## beta-MgMoO4
r2SCANh results
lattice parameter a: 10.266 Å
unit-cell edge length b: 9.253 Å
c lattice constant: 7.022 Å
lattice angle β: 107.11 °

## cubic SrF2
DFT (PBE) results
static relative permittivity: 7.8
experiment: static permittivity 6.2 (fluorite, 298 K)

## rhombohedral lithium tin arsenide (LiSn2As2) (R-3m)
optB86b-vdW results
formation energy from the elements: -0.28 eV atom⁻¹

## hcp Tm (P63/mmc)
PBE+D3 results
c33: 96.8 GPa
c44: 31.8 GPa
c66: 32.1 GPa
experiment: C33 81.5 GPa (ultrasonic velocities at room temperature), C44 28.2 GPa (ultrasonic velocities at room temperature)

## rock-salt EuSe
revPBE+D3 results
cell volume per atom: 26.9 Å³ per atom
experiment: volume 29.66 Å³/atom (diffraction)

## HgIn2Te4 (I-42m)
r2SCAN meta-GGA results
polycrystalline shear modulus G: 14.1 GPa
polycrystalline Young's modulus E: 35.9 GPa
ν (polycrystalline): 0.276
c11: 39.4 GPa
c12: 25.3 GPa
c13: 18.9 GPa
experiment: C11 43.1 GPa (defect stannite, single crystal, ultrasonic pulse superposition), C12 25.4 GPa (defect stannite, single crystal, 77 K or room temperature, ultrasonic pulse superposition), C13 21.8 GPa (defect stannite, single crystal, 77 K, ultrasonic)

## tetragonal zircon BiVO4 (I4_1/amd)
DFT (PBE) results
c33: 261 GPa
c44: 34.6 GPa
c66: 11.0 GPa

## corundum-type V2O3 (R-3c)
revPBE results
longitudinal velocity of sound: 8.05 km s⁻¹
S-wave velocity V_S: 4.36 km s⁻¹
characteristic Debye temperature Θ: 666 K
experiment: longitudinal speed of sound 7.517 km/s (α-Al2O3 type (trigonal), single crystal, 273 K, Hill average, ultrasonic pulse), transverse speed of sound 4.058 km/s (α-Al2O3 type (trigonal), single crystal, 273 K, Hill average, ultrasonic pulse), Debye temperature 621.3 K (α-Al2O3 type (trigonal), single crystal, 273 K, from elastic constants, from Hill average moduli, ultrasonic pulse)

## YAG (Y3Al5O12) (Ia-3d)
HSE06+D3 results
remark: of the electrons alone, at long wavelengths
refractive index: 1.82
birefringence Δn: 0.000
experiment: refractive index 1.81 (garnet, at 1064 nm)

## monoclinic Eu2O2(SO4) (C2/c)
r2SCAN meta-GGA results
computed bandgap energy: 0.00 eV

## cotunnite-type SnCl2
HSEsol results
lattice parameter a: 7.827 Å
unit-cell edge length b: 4.275 Å
c lattice constant: 9.491 Å
experiment: a = 7.793, b = 4.43, c = 9.207 Å (diffraction, on the paper's own axes)

## orthorhombic barium bismuth indium selenide (Ba2BiInSe5) (Cmc2_1)
revPBE results
formation energy from the elements: -1.19 eV atom⁻¹

## monoclinic HfO2 (P2_1/c)
vdW-DF-cx results
formation energy from the elements: -3.64 eV atom⁻¹
experiment: formation enthalpy -1145 kJ/mol (298 K, Barin thermochemical tables)

## CdI2-type NiTe2
vdW-DF2 results
formation energy from the elements: -0.13 eV atom⁻¹
experiment: formation enthalpy -21 kcal/mol (298 K)

## K2EuSiSe5 (P21/c)
BEEF-vdW results
formation energy from the elements: -1.12 eV atom⁻¹

## rhombohedral CsIO3 (R3m)
DFT (PBE) results
lattice parameter a: 6.738 Å
c lattice constant: 8.469 Å
experiment: a = 6.605, c = 8.087 Å (296 K, diffraction)

## tetragonal HoAu2 intermetallic (I4/mmm)
DFT (PBE) results
formation energy from the elements: -0.89 eV atom⁻¹

## magnetite (Fe3O4)
revPBE results
local spin moment on Fe: 3.45 μ_B
experiment: ordered moment 3.82 μB (for Fe, A site, polarized neutron diffraction)

## pyrite FeS2 (Pa-3), at the r2SCAN geometry
RPA results
bulk modulus K: 158 GPa
experiment: bulk modulus 147.4 GPa (pyrite, isotropic polycrystalline average)

## cubic Sr(NO3)2 (Pa-3)
MS2 results
lattice parameter a: 7.794 Å
experiment: a = 7.78 Å (293 K)

## LaV2Al20 (Fd-3m)
HSE06+D3 results
cell volume per atom: 15.8 Å³ per atom
experiment: volume 16.99 Å³/atom (diffraction)

## La3Se4 (I-43d)
BLYP results
formation energy from the elements: -2.01 eV atom⁻¹
experiment: formation enthalpy -1340 kJ/mol (298 K)

## orthorhombic cesium copper chloride (Cs2CuCl4) (Pnma)
B3LYP results
formation energy from the elements: -1.60 eV atom⁻¹

## rhombohedral lutetium iron oxide (LuFe2O4) (R-3m)
BEEF-vdW results
lattice parameter a: 3.450 Å
c lattice constant: 25.537 Å
experiment: a = 3.441, c = 25.239 Å (polycrystal, laboratory XRD)